Compound, Symmetry, measured, Method, Remark, Result
anatase-type ZrO₂, -, "ZrO2 (monoclinic, P21/c): shear modulus = 96 GPa (polycrystal, 298 K); ZrO2 (phase not stated): Young's modulus = 190 GPa (298 K)", r2SCAN, -, shear modulus 40 GPa; Young's modulus 111 GPa
Na₂TiO₃, No. 15, "Na2TiO3 (phase not stated): formation enthalpy = -1591.2 kJ/mol, or -2.7486 eV/atom (298 K)", r2SCAN, -, formation energy -2.66 eV/atom
Sr₄VSb₃O₁₄, No. 26, -, r2SCAN+U, -, magnetic moment 0.00 μB/atom
Mg₄VO₅, No. 87, -, r2SCAN, -, volume 9.5 Å³/atom
Y₂CH₂, No. 164, -, r2SCAN, -, density 4.56 g/cm³; energy above competing phases -15 meV/atom; cohesive energy 4.78 eV/atom; states at Fermi level 0.06 per eV per atom
LiBePO₄, No. 82, -, DD-RSH-CAM, -, theoretical excess of the least direct gap over the band gap by DD-RSH-CAM 0.51 eV
Li₆Cu₂ZnO₆, No. 12, -, r2SCAN, -, magnetic moment 0.00 μB/atom
LuAlO₃, No. 167, -, r2SCAN, -, magnetic moment 0.00 μB/atom
ZnIn₃SnN₅, No. 8, -, r2SCAN, -, volume 14.8 Å³/atom
SrLaMgReO6, P21, -, r2SCAN, the magnetic order is undecided, magnetic moment 0.20 μB/atom
CoCl2, Imma, "CoCl2 (R-3m): optical gap = 3.35 eV (single crystal, charge-transfer absorption edge)", HSE06, -, theoretical least direct gap 3.94 eV
Sr₂Ru₃RhSi₄, No. 115, -, r2SCAN, -, shear modulus 68 GPa; Young's modulus 162 GPa